First-principles data

| Compound | Space group | Case | Functional | Volume per atom [Å3/atom] | lab value |
|---|---|---|---|---|---|
| Pt2Pd | Fmmm | - | HSE06 hybrid DFT | 15.0 | - |
| Mg5SSe4 | R3m | - | r2SCANh | 25.4 | - |
| Ta2NbV2N5 | P3m1 | - | r2SCAN+SOC | 9.9 | - |
| CuPtNiAl3 | P4mm | - | DFT (PBEsol) | 13.0 | - |
| InGaZnO4 (IGZO) | R3m | -0.75% uniaxial strain along [1-100] | PET-OMat-S (machine-learned potential) | 12.1 | - |
| Pb3Si4Ge7 | R3m | - | DFT-LDA | 24.0 | - |
| Ba2Mg2SeS3 | Pmm2 | - | r2SCAN meta-GGA | 26.3 | - |
| KO (potassium peroxide) | P-6m2 | - | r2SCAN meta-GGA | 18.3 | KO (Cmce): volume = 19.10 Å³/atom (diffraction) |